Benchmark for TaP (I41md)

Bulk modulus
- calculated, PET-OMAD-S (machine-learned potential): 202 GPa
- calculated, DFT-PBE: 205.1 GPa
- calculated, DFT-PBEsol: 220 GPa
- calculated, PET-MAD-S 1.6 (machine-learned potential): 169.5 GPa
- calculated, optB88-vdW: 200.8 GPa
- calculated, PET-MAD-S 1.6+D3(BJ) (machine-learned potential): 180.7 GPa
- calculated, DFT (LDA): 226.9 GPa
- calculated, r²SCAN+SOC: 213 GPa
- calculated, DFT-r2SCAN: 214.9 GPa
- calculated, PET-OMat-S (machine-learned potential): 207.3 GPa
- calculated, r²SCAN+D3(BJ): 221.6 GPa
- measured: 225 GPa (synchrotron XRD in a diamond anvil cell)

Density
- calculated, DFT-PBEsol: 11.38 g/cm³
- calculated, DFT-r2SCAN: 11.18 g/cm³
- calculated, DFT (LDA): 11.52 g/cm³
- calculated, DFT-PBE: 11.08 g/cm³
- calculated, r²SCAN+rVV10: 11.26 g/cm³
- measured: 11.15 g/cm³ (tetragonal)
- measured: 11.1 g/cm³ (given as specific gravity)
- measured: 10.9 g/cm³ (NbAs type)

Lattice constant c
- calculated, DFT-PBE: 11.41 Å
- calculated, DFT (LDA): 11.24 Å
- calculated, DFT-r2SCAN: 11.41 Å
- calculated, DFT-PBEsol: 11.29 Å
- measured: 11.339 Å (295 K, powder X-ray diffraction)

Lattice constant a
- calculated, DFT-PBEsol: 3.311 Å
- calculated, DFT-PBE: 3.337 Å
- calculated, DFT-r2SCAN: 3.322 Å
- calculated, DFT (LDA): 3.297 Å
- measured: 3.32 Å (body-centred tetragonal, non-centrosymmetric, single crystal, 300 K, x-ray diffraction)
- measured: 3.319 Å (NbAs type)

Highest zone-center phonon (calculated without LO-TO splitting)
- calculated, DFT-r2SCAN: 411 cm⁻¹
- calculated, DFT-HSE06: 416.5 cm⁻¹
- calculated, MACE-MPA-0 (machine-learned potential): 335.2 cm⁻¹
- calculated, optB88-vdW: 402.9 cm⁻¹
- calculated, BLYP: 389.8 cm⁻¹
- calculated, DFT-PBE: 401.5 cm⁻¹
- calculated, PET-MAD-S 1.6 (machine-learned potential): 391.6 cm⁻¹
- calculated, PET-MAD-S 1.6+D3(BJ) (machine-learned potential): 403.8 cm⁻¹
- calculated, rev-vdW-DF2: 407.4 cm⁻¹
- calculated, HISS: 426.5 cm⁻¹
- calculated, DFT (LDA): 414.6 cm⁻¹
- calculated, PET-OMAD-S (machine-learned potential): 394.1 cm⁻¹
- calculated, SevenNet-l3i5 (machine-learned potential): 327.6 cm⁻¹
- calculated, DFT-PBEsol: 409.4 cm⁻¹
- measured: 410.9 cm⁻¹ (non-centrosymmetric body-centred tetragonal (NbAs type), single crystal, 300 K, polarized micro-Raman)

Band gap
- calculated, MS2: 0.00 eV
- calculated, sX-LDA: 0.00 eV
- calculated, HSE06+D3(BJ)-ATM: 0.00 eV
- calculated, DFT-PBEsol: 0.00 eV
- calculated, DFT-HSE06: 0.00 eV
- calculated, HISS: 0.00 eV
- calculated, DFT (LDA): 0.00 eV
- calculated, DFT-r2SCAN: 0.00 eV
- calculated, RPBE: 0.00 eV
- calculated, HSE03: 0.00 eV
- calculated, optB88-vdW: 0.00 eV
- calculated, SOGGA: 0.00 eV
- calculated, DFT-PBE: 0.00 eV
- calculated, AM05: 0.00 eV
- measured: 0 eV (metallic, no gap)